Calculated properties

Crystal  Symmetry  System  Theory  Remark  Highest-frequency Γ mode without LO–TO splitting [cm⁻¹]  experiment
Co8NiAg  P3m1  -  EAM (force field)  without LO-TO splitting  315  -
COTe  R3m  -1% uniaxial strain along [11-20]  HSE06+D3  doubtful: the differences between the cells may be largely numerical noise or rounding; without LO-TO splitting  2032  -
Mg4Pt2PdCu  R-3m  -  DFT (PBEsol)  without LO-TO splitting  308  -
Sc5Ag4Cd  P4/mmm  -  DFT (PBEsol)  without LO-TO splitting  225  -
Ti5Co4Al  P4/mmm  -  PET-OMat-S (machine-learned potential)  without LO-TO splitting  315  -
Mo2WGe2  P4/mbm  -  DFT (PBEsol)  without LO-TO splitting  312  -
NiAgSn2  P2_1/m  -  PET-OMat-S (machine-learned potential)  doubtful: it relaxed to a cell whose proportions differ from the given one's by over 8%; without LO-TO splitting  192  -
Sr3As2 (tristrontium diarsenide)  Fdd2  -  PET-OMat-S (machine-learned potential)  without LO-TO splitting  164  -
Mn2Fe9Co  P-6m2  -  PET-OMat-S (machine-learned potential)  without LO-TO splitting  289  -
Pd6Si  P4/mmm  -  DFT (PBEsol)  without LO-TO splitting  367  -
RbInI4O12  C2  -  MACE-MPA-0 (machine-learned potential)  without LO-TO splitting  777  -
Y8C2BiPb3  Amm2  -  DFT (PBEsol)  without LO-TO splitting  539  -
MgTaCo4Ga2  P4/mmm  -  MACE-MPA-0 (machine-learned potential)  without LO-TO splitting  318  -
KBiHfTiO6  F-43m  -  DFT (PBEsol)  without LO-TO splitting  856  -
Sc5SbBi4  I4/m  -  MACE-MPA-0 (machine-learned potential)  without LO-TO splitting  190  -
Ti2FeN  P63/mmc  -  DFT (PBEsol)  without LO-TO splitting  588  -
CoAu2CuIn2  P3m1  -  PET-OMat-S (machine-learned potential)  without LO-TO splitting  158  -
wurtzite zinc monosulfide  -  under biaxial strain of +3% in the (11-20) plane  AM05  without LO-TO splitting  309  unstrained ZnS (F-43m): highest zone-centre phonon 276.9 cm⁻¹ (inelastic neutron scattering at room temperature)
TiRuSb2O8  Amm2  -  SevenNet-0 (machine-learned potential)  without LO-TO splitting  813  -
SiH8  I-4m2  under 0.5 GPa pressure  r²SCAN+D3(BJ)  without LO-TO splitting  4374  -
K2LiCrH6  P-3m1  -  DFT (PBEsol)  without LO-TO splitting  1514  -
In6AlSb7  R3  -  DFT (PBEsol)  without LO-TO splitting  288  -
CsLiOsO4  I-4  -  BLYP  without LO-TO splitting  843  -
C4H8N10S8  P-1  -  rVV10  without LO-TO splitting  3225  -